DFT results

We ran LAK on trigonal Ge3SeTe2 in P3m1 and found that its effective mass of electrons is 0.20 m0. We ran BEEF-vdW on the point defect Al_Sn in rhombohedral PbSnO3 (lead metastannate) in R-3 (1 out of 8) (remark: doubtful: it includes the strain energy of another functional's geometry) and found that its substitution energy E_sub is -1.45 eV. When a free-standing 2D crystal of rhombohedral ordered Hf0.75Zr0.25S2 in R-3m (1L) is calculated with rev-vdW-DF2, the energy of cleavage is 0.28 J/m^2. When the point defect Ga_Zn in monoclinic La6Ru2Zn in C2/m (1 out of 4) is calculated with PET-OMat-S (machine-learned potential), the substitution energy E_sub is -0.51 eV. We ran r2SCAN+SOC on monoclinic Sr4Cu2Al3(110) surface in C2/m (thickness t = 7.8 Å) and found that its work function is 2.46 eV. When rhombohedral MgNi2In4 in R-3m is calculated with HSE06, the electronic density of states near the Fermi level (within about 0.2 eV) is 0.383 states/eV per atom. When a slab cut parallel to the (110) plane of FeP4 (iron tetraphosphide) (thickness ~9 Å, Sb replacing the outermost P atoms) is calculated with HSE06, the calculated min. direct gap is 1.426 eV. When the point defect Se_P in tetragonal KMoPO5Cl in P4/nmm (1 out of 4) is calculated with r2SCAN+D3(BJ)-ATM, the substitution energy E_sub is 5.98 eV. We ran r2SCAN on trigonal MgCdSSe(11-20) surface in P3m1 (thickness t = 10.4 Å) and found that its ionization potential is 6.43 eV. When tetragonal CuAuAl2Se4 in I-4 is calculated with SCAN, the volume per atom is 22.7 Å3/atom. When orthorhombic ordered InSe0.5S0.5(110) surface in Pmn21 (thickness t = 7.6 Å) is calculated with HISS+SOC, the calculated min. direct gap is 1.669 eV. When trigonal TaCrN(10-10) surface in P31m (thickness t = 4.4 Å) is calculated with HSE06 (remark: doubtful: it includes the strain energy of another functional's geometry), the surface formation energy is 1.57 J/m^2. When hexagonal NbIrCo in P63/mmc is calculated with LDA, the volume per atom is 13.4 Å3/atom. We ran LDA on hexagonal Ti2SnN(11-20) surface in P63/mmc (thickness t = 4.7 Å) (remark: doubtful: it includes the strain energy of another functional's geometry) and found that its surface formation energy is 1.93 J/m^2. When a (111) slab of ceria (CeO2) (thickness t = 12.5 Å) is calculated with optB88-vdW, the calculated energy gap is 1.17 eV. As measured, bulk CeO2 (fluorite, Fm-3m) has a band gap of 3.2 eV (single crystal, UV-visible absorption). We ran r2SCAN-L on trigonal ordered SnS1.5Te0.5 in P3m1 and found that its electronic density of states near the Fermi level (within about 0.4 eV) is 0.211 states/eV per atom.